First-principles data

Co4N in Pm-3m, #221 (+3% biaxial strain in (111), no Poisson relaxation) was studied in PBEsol, where its net magnetic moment μ equals 1.27 Bohr magnetons per atom.
Ga2AlP3 in P3m1 was studied in GFN1-xTB (tight binding), where its volume per atom equals 22.1 A^3/atom.
Within rVV10, GeAs4STe6 in P-3m1, #164 is found to have a min. optical phonon freq. at Γ (imag. as negative) of -57.31 cm-1.
Sc4HfTiIr6 in C2/m, #12 (-1% (100) biaxial strain) was studied in r²SCAN+SOC, where its density of states within about 0.4 eV of the Fermi energy equals 0.470 states/eV per atom.
HgCu4 in I4/m was studied in PBEsol, where its C33 equals 163.5 GPa, its C44 equals 68.04 GPa, its VRH Poisson's ratio equals 0.388, its aggregate compressional wave velocity VP equals 4.091 km/s, its transverse acoustic velocity vT in polycrystalline form equals 1.752 km/s and its Debye temperature from elastic constants equals 250.3 K.
In the lab, LaVO4 (P21/c) shows a bulk modulus of 106 GPa (equation of state). LaVO4 in I41/a, #88 (I41/a symmetry prior to optimization) was studied in r2SCAN, where its bulk modulus B equals 136 GPa.
Within optB88-vdW, NaLiSrSiO4 in I-4 is found to have a mh* (harmonic average over directions) of 5.856 m_e, a highest Γ-point phonon frequency of the simulation cell of 844.4 cm-1 and a ΔE_mix vs. I-42m Li2SrSiO4 and I-42m Na2SrSiO4 of -14.74 meV atom⁻¹.
Sc3Se2Te2 in C2/m was studied in r2SCAN, where its volume per atom equals 26.1 A^3/atom.